Task: estimate the DFT-LDA result for ordered Sc3Si0.5Ge0.5C (Fm-3m).
Answer: electronic density of states near the Fermi level (within about 0.2 eV) 0.477 states/eV per atom

Task: estimate the Tersoff (force field) result for zinc-blende ZnO ((110) in-plane biaxial strain of +1.6%).
Answer: atomic volume 12.0 A^3/atom
Experiment gives unstrained ZnO (P63mc) a volume of 11.90 Å³/atom (298 K, diffraction).

Q: What does r2SCAN meta-GGA give for TaNbNi2Ga2 (P-4m2)?
A: The frequency of the highest optical mode at Γ in the computed cell is 281.8 cm⁻¹ and the energy relative to the composition-weighted average of TaNiGa and NbNiGa in their F-43m forms is -0.225 meV atom⁻¹.

Task: estimate the LDA+SOC result for ordered Zn0.5Hg0.5S0.25Se0.75 (P3m1) (remark: without LO-TO splitting).
Answer: highest Γ-point phonon frequency 315 cm⁻¹

Q: What does r2SCAN meta-GGA give for Ga2AlAsSb2 (I-4m2) (-3% uniaxial strain along [110])?
A: The softest optical mode frequency at q = 0 (negative if unstable) is -51.29 cm⁻¹.

Task: estimate the AM05 result for Zn2CdS2Se (Cmc21).
Answer: heat of formation -0.67 eV per atom

Q: What does WC give for CsScGeBr6 (P312)?
A: The calculated bandgap is 2.75 eV.

Q: What does HISS give for TiNi2 (Cmcm) (uniaxially strained by +2% along [010]) (remark: doubtful)?
A: The energy difference ΔE with respect to the unstrained lattice is 3.574 meV atom⁻¹ and the uniaxial stress σ (positive in tension) is 3.768 GPa.

Q: What does r2SCAN+D3(BJ) give for VTaCSe2 (P3m1)?
A: The lattice constant a is 3.224 Å, the c-axis lattice parameter is 8.870 Å, the crystal density is 8.355 g/cm³, the average distance from each atom to its closest neighbor is 2.310 Å, the distance from selenium to the closest atom in its first coordination shell is 2.501 Å and the largest Se–ligand distance in the first coordination shell is 2.594 Å.

Task: estimate the GGA-PBEsol result for BeCN2 (I-4m2) (+1.5% biaxial strain in the (001) plane).
Answer: atomic volume 9.6 A^3/atom

Q: What does r2SCAN meta-GGA give for AlSiO3 (P-31m) (remark: doubtful)?
A: The effective mass of electrons is 2.42 m₀.

Task: estimate the HSE06 hybrid DFT result for MgZn2WAs4 (I-42m).
Answer: atomic volume 24.1 A^3/atom

Q: What does GFN1-xTB (tight binding) give for Al4NP3 (Amm2)?
A: The softest optical mode frequency at q = 0 (negative if unstable) is 87.00 cm⁻¹.

Task: estimate the HSE06 hybrid DFT result for LuAlO3 (R32).
Answer: calculated direct band gap 6.166 eV

Task: estimate the HSEsol result for WPdSi2 (P4/mmm).
Answer: electronic density of states near the Fermi level (within about 0.2 eV) 0.360 states/eV per atom and ⟨vF⟩ 5.032 10⁵ m/s

Q: What does HSE06+D3 give for Mg2Al2S3Te2 (P-3m1) (under an applied pressure of 1.5 GPa)?
A: The calculated direct band gap is 3.685 eV.

Q: What does PET-OMat-S (machine-learned potential) give for Ca2La4CoNi3 (Cm) ((001) in-plane biaxial strain of -1%)?
A: The softest optical mode frequency at q = 0 (negative if unstable) is 51.82 cm⁻¹.

Q: What does r2SCAN meta-GGA give for ordered Hg0.5Cd0.5C2N2S2 (I-4) (uniaxially strained by -1.5% along [100])?
A: The softest optical mode frequency at q = 0 (negative if unstable) is 29.12 cm⁻¹, the orientationally averaged electronic relative permittivity εr,∞ is 3.427 and the static refractive index n(0) averaged over directions is 1.851.
When unstrained Hg0.5Cd0.5C2N2S2 (I-4) is measured, the refractive index is 1.9814 (single crystal, at 589.3 nm, in the basal plane, 293 K).

Q: What does GGA-PBEsol give for Ga5AlSb6 (P31m)?
A: The heat of formation is -0.11 eV per atom.

Task: estimate the HSE06 hybrid DFT result for ordered Ga0.5Al0.5Sb (Pmm2).
Answer: calculated direct band gap 1.361 eV

Task: estimate the r2SCAN+rVV10 result for Ta2CrFe (Fm-3m) ((001) plane strained biaxially by +3%, remaining dimensions unchanged).
Answer: electronic density of states near the Fermi level (within about 0.2 eV) 0.301 states/eV per atom, ⟨vF⟩ 3.671 10⁵ m/s, energy difference ΔE with respect to the unstrained lattice 45.65 meV atom⁻¹ and mean in-plane normal stress in the tension-positive convention 16.08 GPa

Task: estimate the PET-OMAD-S+D3(BJ) (machine-learned potential) result for Cd2PbZnSe4 (I-42m).
Answer: bulk elastic modulus 48 GPa

Q: What does vdW-DF2 give for CaScZn4 (Pmmm)?
A: The softest optical mode frequency at q = 0 (negative if unstable) is 79.02 cm⁻¹.

Q: What does DFT-LDA give for Pt2Si (Fm-3m) (remark: without LO-TO splitting)?
A: The highest Γ-point phonon frequency is 339 cm⁻¹.